DFT (r2SCAN) run on Ca3SnSe4 in R-3m, (0001) surface finished: surface energy per unit area = 0.2 J/m^2
r2SCAN+rVV10 run on Tb2Ti2O5S2 in I4/mmm, #139 finished: volumetric mass density = 5.70 g cm⁻³, E_hull (compound itself excluded from the hull) = -36 meV/atom
r2SCANh run on Ag2BeSiTe4 in I-4, #82 finished: E_f = -0.2 eV atom⁻¹
DFT (r2SCAN) run on HoY7O12 (holmium yttrium oxide) in I212121, #24 finished: average volume per atom = 15 A^3/atom
r2SCANh run on PbSb2O6-type SrSb2O6 in P-31m finished: net spin moment = 0.0 μ_B/atom
HSE06+D3 run on K4BeP2 in R-3m finished: E_f = -0.5 eV atom⁻¹
r2SCAN+U run on Ni4TiGeO8 in Immm, #71, temperature: 300 finished: r2SCAN+U BTE 4ph share of heat-carrying phonon scattering at T = 300 K = 9.4 %, phonon mean free path at 50% cumulative lattice thermal conductivity at 300 K (BTE, r2SCAN+U) = 30.5 nm
DFT (r2SCAN) run on Bi3AsSe3 in R3m, #160 finished: net spin moment = 0.0 μ_B/atom
DFT (r2SCAN) run on orthorhombic yttrium nickelate perovskite, (301) surface finished: surface energy per unit area = 1.6 J/m^2
DFT (r2SCAN) run on YGa4 in Imma finished: volumetric mass density = 6.54 g cm⁻³, E_hull (compound itself excluded from the hull) = 41 meV/atom, E_coh per atom = 3.53 eV atom⁻¹, D(E_F) = 0.34 per eV per atom
r2SCAN+rVV10 run on InTeS in P21, #4, (001) surface finished: surface energy per unit area = 0.1 J/m^2
PBEsol against the same mixture relaxed again run on anti-post-perovskite V3PN, compare: mixture finished: energy above the competing phase assemblage at the GGA-PBEsol level = 3 meV/atom
r2SCAN with the gap of HSE06, with independent particles run on Mg3TeO6 (magnesium orthotellurate) in R-3, #148 finished: film extinction coefficient at 532 nm = 0.00, real part of the film's complex refractive index at 532 nm = 1.76
DFT (PBEsol) run on La4Al3O10 (lanthanum aluminum oxide) in I4/mmm, #139 finished: bulk modulus B = 193 GPa
r2SCAN+U run on Ba2CuCr2F14 in C2/c finished: shear modulus μ = 13 GPa, Young's modulus = 36 GPa
DFT (r2SCAN) run on NiHfF6 in R-3 finished: net spin moment = 0.0 μ_B/atom
DFT (r2SCAN) run on La6TcO12 (lanthanum technetium oxide) in R-3, #148, (14-50) surface finished: surface energy per unit area = 0.8 J/m^2
r2SCAN+rVV10 run on TlBiP2Se6 in P21/c finished: E_f = -0.3 eV atom⁻¹
r2SCAN+rVV10 run on FeCo3Al2 intermetallic in P4/mmm, #123 finished: average volume per atom = 11 A^3/atom
TASK run on Rb2SiAs2 in Ibam, #72 finished: calculated difference between the minimum direct gap and the fundamental gap with the TASK functional = 0.48 eV
DFT (r2SCAN) run on LaTiO2N in I212121, (100) surface finished: surface energy per unit area = 1.4 J/m^2
G₀W₀@HSE06 (with r2SCAN's spin-orbit coupling added) run on Cs7O2I3 in Cmmm, #65, start: HSE06 finished: spin-orbit-corrected minimum direct gap from HSE06-based G₀W₀ = 2.92 eV, E_g^dir − E_g (HSE06+G0W0, with SOC) = 0.00 eV
DFT (r2SCAN) run on Sr2CaIrO6 (strontium calcium iridium oxide) in Fm-3m, #225 finished: volumetric mass density = 6.02 g cm⁻³, E_hull (compound itself excluded from the hull) = 49 meV/atom, E_coh per atom = 5.30 eV atom⁻¹
DFT (r2SCAN) run on EuLu2O4 (europium lutetium oxide) in Pnma, #62 (remark: the magnetic order is undecided) finished: net spin moment = 0.0 μ_B/atom [expt.: saturation moment per atom = 1 μB (powder, in a saturating field, 1.8 K, SQUID magnetization to 5 T)]